r2SCAN+rVV10 run on Bi2Sb2S3 (space group R-3m) (remark: without spin-orbit coupling) finished: calculated band gap Eg = 0.00 eV
r2SCAN+U+rVV10 run on ZrIn2Co2TeO10 (space group P21) finished: V/N = 11.6 A^3/atom
r2SCAN+rVV10 run on potassium silver sulfide (K2Ag4S3) (space group C2/m) finished: V/N = 22.3 A^3/atom [expt.: volume = 22.82 Å³/atom (diffraction)]
r2SCAN+rVV10 run on Mg2SnMoSe6 (space group P1) finished: V/N = 24.0 A^3/atom
r2SCAN+rVV10 run on (112) CuAu-I-type Ga2SbAs surface finished: valence band maximum below the vacuum level = 4.86 eV
r²SCAN run on Al16CoFe3Nb3Sc (space group P4mm) finished: compression modulus = 126 GPa
r2SCAN+rVV10 run on Ag4CoS3 (space group Pc) finished: heat of formation = -0.20 eV per atom
r2SCAN+rVV10 run on Pt2MnAsF3 (space group P-1) finished: heat of formation = -1.70 eV per atom